First-principles data

| Compound | Space group | Case | Theory | Volume per atom [Å³/atom] | expt. |
|---|---|---|---|---|---|
| HfMo2N3 | C2/m | ε_[010] = -1.6%, uniaxial | PET-OMat-S (machine-learned potential) | 10.6 | - |
| AlGaO3 | Cm | - | PET-OMAD-S+D3(BJ) (machine-learned potential) | 9.8 | - |
| InAl2As2Sb | Imm2 | ε_[001] = -3%, uniaxial | r2SCAN | 26.4 | - |
| Mo3ReS4Te4 | Pm | - | rev-vdW-DF2 | 21.3 | - |
| ordered Hf0.25Ti0.75Si0.75Ge0.25 | Pm | biaxially strained by -0.8% in the (010) plane | PET-OMAD-S (machine-learned potential) | 15.2 | - |
| copper | - | - | r2SCAN | 11.6 | volume 11.81 Å³/atom (diffraction) |
| tantalum monoarsenide | I4_1md | - | r2SCAN+rVV10 | 17.3 | - |
| Sc3Y2Al3N8 | Cm | - | PET-OMat-S+D3(BJ) (machine-learned potential) | 11.2 | - |